When rhombohedral CdCrSe2 (R3m) (-2% uniaxial strain along [11-20]) is calculated with SevenNet-0 (machine-learned potential), the ΔE vs. the undeformed cell is 0.789 meV/atom and the σ_uniaxial (tensile > 0) is -0.491 GPa. We ran PBE on monoclinic ordered Hf0.5Ti0.5S2 (Pc) and found that its volume per atom is 19 Å³ per atom. When rhombohedral RuRhCo2 (R-3m) is calculated with MACE-MPA-0 (machine-learned potential), the volume per atom is 13 Å³ per atom. We ran PBEsol on wurtzite BP (P63mc) (+1% biaxial strain in the (0001) plane) and found that its calculated VBM–CBM gap is 1.0 eV. As measured, unstrained BP (F-43m) has a band gap of 2.0 eV (300 K). When cubic ZnCo3C (Pm-3m) is calculated with PW91, the net magnetic moment μ is 0.2 μB per atom. We ran PBE on Al4NAsSb2 (R3m) (on the lattice of Ga4NAsSb2) and found that its DOS within ~0.2 eV of E_F is 0.182 states/eV per atom. When rhombohedral ordered AlP0.5As0.5 (R3m) is calculated with PET-OMAD-S (machine-learned potential), the G_VRH is 39.18 GPa, the E_VRH is 100.1 GPa, the elastic stiffness coefficient c11 is 135.8 GPa, the elastic stiffness coefficient c12 is 49.58 GPa, the elastic stiffness coefficient c13 is 40.32 GPa and the elastic stiffness coefficient c33 is 144.2 GPa. When tetragonal AgLi3H8N4 (I-4) is calculated with PBEsol, the calculated VBM–CBM gap is 1.8 eV. When a two-dimensional crystal of ordered WS0.5Se1.5 is calculated with PBE, the formation enthalpy is -0.6 eV per atom. We ran PBE on hexagonal NbVN2 (P-6m2) and found that its unit-cell parameter a is 2.866 Å, its c-axis lattice parameter is 5.534 Å, its theoretical density is 7.251 g/cm³ and its average nearest-neighbour interatomic distance is 2.130 Å. When trigonal ordered Mg0.5Zn0.5S0.5Se0.5 (P3m1) (-0.8% uniaxial strain along [0001]) is calculated with PET-OMAD-S (machine-learned potential), the ΔE vs. the undeformed cell is 0.407 meV/atom and the σ_uniaxial (tensile > 0) is -0.687 GPa. We ran LDA on monoclinic Ga5AlN6 (Cm) (-3.6% uniaxial strain along [010]) and found that its CBM effective mass is 0.20 m_e.